Simulation summary

Task: estimate the HSE06 result for monoclinic PdTi7Ge16O48 in P2.
Answer: ΔH_f -2.0 eV per atom

Task: estimate the r2SCAN result for tetragonal BaMg2Si2 in I4/mmm.
Answer: ΔH_f -0.4 eV per atom

Task: estimate the r2SCAN+rVV10 result for tetragonal CrB2O6 in I-42m.
Answer: ΔH_f -2.1 eV per atom

Task: estimate the r2SCAN+rVV10 result for trigonal zinc(II) selenide (ZnSe) in P-3m1.
Answer: ΔH_f -0.6 eV per atom
As measured, ZnSe (F-43m) has a formation enthalpy of -170 kJ/mol (give or take 0.022, at room temperature, by oxide-melt solution calorimetry).

Task: estimate the HSE06 result for orthorhombic lithium bismuthate (LiBiO3) in Pnna.
Answer: ΔH_f -1.2 eV per atom

Q: What does PBEsol give for rhombohedral CuBe3AlO5 in R3m?
A: The ΔH_f is -2.5 eV per atom.

Q: What does r2SCAN give for Mo3Si4 in I4/mmm?
A: The ΔH_f is -0.4 eV per atom.

Q: What does r2SCAN give for orthorhombic CrTi2O6 in Cmmm?
A: The ΔH_f is -2.9 eV per atom.

Q: What does r2SCAN give for Cs2GaAlSe4 in C2/c?
A: The ΔH_f is -1.3 eV per atom.

Q: What does r2SCAN give for orthorhombic EuCo5 in Pnma?
A: The ΔH_f is 0.1 eV per atom.

Q: What does r2SCAN+rVV10 give for Cs2HfS4 in Cmcm?
A: The ΔH_f is -1.5 eV per atom.

Q: What does r2SCAN give for monoclinic TlZr2S4 in P21/m?
A: The ΔH_f is -1.6 eV per atom.

Q: What does r2SCAN give for hexagonal Zr36IrAl17C18 in P-6m2?
A: The ΔH_f is -0.7 eV per atom.

Q: What does r2SCAN+rVV10 give for triclinic NaW2O4F5 in P1?
A: The ΔH_f is -2.6 eV per atom.

Q: What does r2SCAN+rVV10 give for tetragonal CdIn2SnP4 in I-4?
A: The ΔH_f is -0.3 eV per atom.

Q: What does r2SCAN give for cubic Ac3Pd4H12 in Im-3m?
A: The ΔH_f is -0.5 eV per atom.